[r2SCAN+U+rVV10] brownmillerite-type Ca2Co2O5 (Pnma): density = 4.36 g/cm³, states at Fermi level = 0.09 per eV per atom
[r2SCAN+rVV10] SrBi2Se4 (strontium bismuth selenide) (R-3m): shear modulus = 22 GPa, Young's modulus = 54 GPa
[r2SCAN+rVV10] Be5ZnAs2Se3 (C222_1): density = 4.46 g/cm³, energy above competing phases = 33 meV/atom, cohesive energy = 3.78 eV/atom
[r2SCAN meta-GGA] Gd2Sn2O7 (gadolinium tin oxide) (Fd-3m): formation energy = -2.80 eV per atom
[r2SCAN meta-GGA] Ba5Ta4O15 (P-3m1): bulk modulus = 127 GPa
[r2SCAN+U] Cr2O3 (chromium oxide) (Immm): volume = 10.2 Å³ per atom; vs observed: Cr2O3 (R-3c): volume 9.64 Å³/atom (diffraction)
[r2SCAN+rVV10] TlPF6 (R-3): calculated band gap = 6.52 eV
[HSEsol] CuNiO2 (copper nickel oxide) (I4_1/amd): volume = 9.2 Å³ per atom
[r2SCAN's bands fitted to HSE06's (with spin-orbit coupling)] Ag2MgGeTe4 (I-42m), temperature: 900, bands: hse06, carriers: holes, doping: 19: band gap of the bands used, in HSE06 with spin-orbit coupling = 0.61 eV
[r2SCAN+rVV10] CsGaSnTe4 (P4/n): density = 4.86 g/cm³, cohesive energy = 3.04 eV/atom
[r2SCAN meta-GGA] GaGe2 (gallium germanide) (I4_1/amd), (103) surface plane: surface energy = 0.66 J/m²
[HSE06 hybrid DFT] MgPt3O6 (magnesium platinum oxide) (R3) (remark: the magnetic order is undecided): magnetic moment = 0.00 μB per atom
[r2SCAN meta-GGA] LiTi6C5O2 (R-3m): bulk modulus = 208 GPa
[r2SCAN+U] Cs2Ni2(SeO4)3 (P2_13): shear modulus = 33 GPa, Young's modulus = 84 GPa
[r2SCAN with the gap of HSE06, with independent particles] HfTiO4 (hafnium titanium oxide) (Pca2_1): film's extinction coefficient k at 365 nm = 0.00, film's refractive index n at 365 nm = 2.41
[r2SCAN meta-GGA] Ca2NiO4 (calcium nickel oxide) (Pbam): shear modulus = 73 GPa, Young's modulus = 183 GPa
[r2SCAN+U] HfMoO4 (C2/m): volume = 12.1 Å³ per atom
[r2SCAN meta-GGA] BiGe3O8 (Immm): formation energy = -1.45 eV per atom
[r2SCAN meta-GGA] CdTi2O5 (Cmcm) (remark: without LO-TO splitting): highest zone-center phonon = 791 cm⁻¹
[r2SCAN meta-GGA] CaMn2Nb3O9 (P3c1): formation energy = -2.59 eV per atom
[Boltzmann equation in PET-MAD, on a structure that the potential relaxed and DFT didn't] LaBO3 (P2_1/m), temperature: 300: mean lattice thermal conductivity at 300 K by the Boltzmann equation in a learned potential = 1.31 W/(m K), lattice thermal conductivity in its best direction at 300 K by the Boltzmann equation in a learned potential = 1.48 W/(m K), lattice thermal conductivity in its worst direction at 300 K by the Boltzmann equation in a learned potential = 1.03 W/(m K), ratio of the best direction's lattice thermal conductivity to the worst's at 300 K by the Boltzmann equation in a learned potential = 1.43, mean lattice thermal conductivity with one isotope of each element at 300 K by the Boltzmann equation in a learned potential = 1.32 W/(m K), mean width of the phonons, as a share of their frequency, at 300 K by the Boltzmann equation in a learned potential = 3.90 %
[Boltzmann equation in r2SCAN] CoAl5Te3O18 (C2/m), temperature: 300: ratio of the best direction's lattice thermal conductivity to the worst's at 300 K by the Boltzmann equation in r2SCAN = 1.09, mean width of the phonons, as a share of their frequency, at 300 K by the Boltzmann equation in r2SCAN = 0.57 %
[r2SCAN meta-GGA] CuBe2AlSe4 (I-4): bulk modulus = 76 GPa
[HSE06+D3] Si2CS2 (I-4m2): magnetic moment = 0.00 μB per atom